| formula | symmetry | case | theory | remark | volume [Å^3/atom] | experiment |
|---|---|---|---|---|---|---|
| CdGa2GeN4 | I-4, no. 82 | -1.5% (001) biaxial strain | PBEsol | - | 12 | - |
| Ta2WCN2 | Amm2 | - | PET-MAD-S 1.6 (machine-learned potential) | - | 11 | - |
| AlAuGe2Sc2 | Pmm2, no. 25 | - | MACE-MPA-0 (machine-learned potential) | - | 19 | - |
| ordered CdSe0.5Te0.5 | P3m1, no. 156 | -1% uniaxial deformation along [1-100] | AM05 | - | 32 | - |
| ordered Al0.5Ga0.5P | P-4m2, no. 115 | - | revPBE | - | 21 | - |
| ordered NiSi0.25Ge0.75 | Pm, no. 6 | +2% (001) biaxial strain | PBE | - | 14 | - |
| HfTa2Si3C6 | P3m1 | - | PBE | - | 13 | - |
| Al2LaO6Y | Imm2, no. 44 | - | r2SCAN | - | 11 | - |
| AgCrSeTe | R3m, no. 160 | -1.5% (0001) biaxial strain | MACE-MPA-0 (machine-learned potential) | - | 28 | - |
| AsClMg2 | R3m, no. 160 | +0.75% uniaxial deformation along [0001] | PET-OMAD-S+D3(BJ) (machine-learned potential) | doubtful: it relaxed to a cell whose proportions differ from the given one's by over 8% | 24 | - |
| Au2InAl3 | Fmm2 | - | PBEsol | - | 18 | - |
| hcp metallic silver | - | - | PET-MAD-S 1.6 (machine-learned potential) | - | 17 | volume 17.81 Å³/atom (diffraction) |